Q: What does r2SCAN+U give for SnV6O12 [R-3]?
A: The formation energy from the elements is -2.37 eV/atom.

Q: What does r²SCAN give for InGeO$_3$ [P$\bar{3}$1m]?
A: The formation energy from the elements is -1.67 eV/atom.

Task: estimate the r²SCAN result for Y$_2$SeS$_2$ [Pnma].
Answer: formation energy from the elements -2.30 eV/atom

Q: What does r²SCAN give for BaCd2Cl6 [P-31m]?
A: The formation energy from the elements is -1.88 eV/atom.

Q: What does r²SCAN give for Ga$_2$Y [P6/mmm]?
A: The formation energy from the elements is -0.77 eV/atom.
In the lab, Ga2Y (P6/mmm) shows a formation enthalpy of -204.3 kJ/mol (powder, high-temperature direct synthesis calorimetry).

Task: estimate the r²SCAN result for Th3Si2 [P4/mbm].
Answer: formation energy from the elements -0.68 eV/atom
Experiment gives it a formation enthalpy of -279.6 kJ/mol (298 K).

Q: What does r²SCAN give for AgZn2AlO4 [I-42m]?
A: The formation energy from the elements is -1.82 eV/atom.

Q: What does r²SCAN give for Sn$_4$Pd [Ccce]?
A: The formation energy from the elements is -0.15 eV/atom.
In experiments on it, the formation enthalpy is -135 kJ/mol.

Task: estimate the r²SCAN result for Mn3ZnC [Pm-3m].
Answer: formation energy from the elements -0.12 eV/atom

Task: estimate the r²SCAN result for Cu2AlS3 [Cc].
Answer: formation energy from the elements -0.75 eV/atom

Task: estimate the r²SCAN result for Ti3C2S [P63/mmc].
Answer: formation energy from the elements -1.28 eV/atom

Task: estimate the r²SCAN result for NaPtPb2 [Cmcm].
Answer: formation energy from the elements -0.35 eV/atom

Q: What does r²SCAN give for Nb$_2$BaNaO$_6$ [P4/mmm]?
A: The formation energy from the elements is -2.93 eV/atom.

Task: estimate the GGA-PBEsol result for Ti4NbCo5 [P4/mmm].
Answer: formation energy from the elements -0.35 eV/atom

Q: What does r2SCAN+U give for MgNa$_2$GeO$_4$ [P2/m]?
A: The formation energy from the elements is -2.23 eV/atom.

Q: What does r2SCAN+rVV10 give for Ho$_3$O$_4$Cl [Cmcm]?
A: The formation energy from the elements is -3.82 eV/atom.

Task: estimate the r²SCAN result for AlHo [Cmcm].
Answer: formation energy from the elements -0.45 eV/atom

Q: What does r²SCAN give for Re$_3$Ti [Immm]?
A: The formation energy from the elements is -0.28 eV/atom.

Task: estimate the r2SCAN+rVV10 result for SbI (antimony monoiodide) [C2/m].
Answer: formation energy from the elements -0.21 eV/atom

Task: estimate the r²SCAN result for monoclinic sodium yttrium chloride.
Answer: formation energy from the elements -2.31 eV/atom

Q: What does r²SCAN give for Cu$_3$K$_2$CsAs$_2$ [R$\bar{3}$m]?
A: The formation energy from the elements is -0.40 eV/atom.

Task: estimate the r2SCAN+U result for wurtzite cobalt monoxide [P6$_3$mc].
Answer: formation energy from the elements -1.23 eV/atom
Measurements on CoO (cubic, Fm-3m) find a formation enthalpy of -239.3 kJ/mol (298 K).

Q: What does HSE give for MoNb$_2$O$_8$ [P1]?
A: The formation energy from the elements is -2.44 eV/atom.

Task: estimate the r2SCAN+rVV10 result for Pb$_2$Cs$_2$O$_3$ [I2$_1$3].
Answer: formation energy from the elements -1.43 eV/atom

Task: estimate the r²SCAN result for Ir$_{13}$Fe$_3$ [Im$\bar{3}$m].
Answer: formation energy from the elements -0.07 eV/atom

Task: estimate the r2SCAN0 result for NaBaAs$_3$O$_9$·3H$_2$O [P$\bar{1}$].
Answer: formation energy from the elements -1.51 eV/atom

Q: What does r²SCAN give for Y$_2$PS [R$\bar{3}$m]?
A: The formation energy from the elements is -2.14 eV/atom.

Q: What does r2SCAN+rVV10 give for Pb3O4 [Pbam]?
A: The formation energy from the elements is -1.18 eV/atom.
As measured, Pb3O4 (P42/mbc) has a formation enthalpy of -734.3 kJ/mol, or -1.0872 eV/atom (298 K).

Task: estimate the r²SCAN result for Sr$_3$Al$_2$O$_6$ (tristrontium aluminate) [P2$_1$/c].
Answer: formation energy from the elements -3.15 eV/atom
Experiment gives Sr3Al2O6 (Pa-3) a formation enthalpy of -3544.7 kJ/mol (298 K).

Task: estimate the r²SCAN result for rock-salt germanium monoselenide [Fm$\bar{3}$m].
Answer: formation energy from the elements -0.14 eV/atom
In the lab, GeSe (Pnma) shows a formation enthalpy of -50.3 kJ/mol (298.15 K, fluorine combustion calorimetry).

Task: estimate the r²SCAN result for NiAs-type SnIr [P6$_3$/mmc].
Answer: formation energy from the elements -0.25 eV/atom

Q: What does HSE give for NaBiHf2O6 [Imm2]?
A: The formation energy from the elements is -2.68 eV/atom.